DFT-LDA run on Fe6PtCo in P4/mmm finished: net spin moment = 2.17 μ_B/atom
DFT (PBE) run on GeNi2O4 in I-42m finished: net spin moment = 0.57 μ_B/atom
DFT (PBE) run on TiWAg2S4 in P3m1, at 1 GPa finished: net spin moment = 0.05 μ_B/atom
PBE+U run on La2YMn2O7 in Cmcm finished: net spin moment = 0.00 μ_B/atom
DFT (PBE) run on PbFe2O4 in Cc, +1.5% shear strain between [010] and [001] finished: net spin moment = 0.00 μ_B/atom
PW91 run on α′-CoFe finished: net spin moment = 2.26 μ_B/atom; vs experimental value: saturation moment per atom 2.4 μB (nearly complete atomic order)
SCAN run on Ba2RuTaO6 in P4/mmm, +1% biaxial strain in the (001) plane finished: net spin moment = 0.00 μ_B/atom
DFT (PBEsol) run on VWN2Se2 in P4/mmm finished: net spin moment = 0.19 μ_B/atom
revTPSS run on FeSi-type MnSi, +1% biaxial strain in the (001) plane, other dimensions held finished: net spin moment = 0.50 μ_B/atom; vs experimental value: unstrained MnSi (B20, P213): saturation moment per atom 0.2 μB (spontaneous moment per Mn; helimagnetic in zero field)
DFT (PBEsol) run on NiO in R-3m, +1% uniaxial strain along [11-20] finished: net spin moment = 0.00 μ_B/atom
PBEsol+U run on NaKMnF4 in I4mm finished: net spin moment = 0.71 μ_B/atom
WC run on antiperovskite NiFe3N finished: net spin moment = 1.57 μ_B/atom; vs experimental value: saturation moment per atom 1.43 μB (powder)
revPBE run on CoPt3Cu2 in P3m1, -3% biaxial strain in the (11-20) plane finished: net spin moment = 0.38 μ_B/atom
PBE+U run on Sr2TiCrO6 in P4/mmm finished: net spin moment = 0.20 μ_B/atom
DFT (r2SCAN) run on rhombohedral FeF3, +3% biaxial strain in the (0001) plane, other dimensions held finished: net spin moment = 0.00 μ_B/atom
LAK run on alpha-Fe, -1.2% uniaxial strain along [001] finished: net spin moment = 2.58 μ_B/atom; vs experimental value: unstrained Fe (Im-3m): saturation moment per atom 2.22 μB (from saturation magnetisation)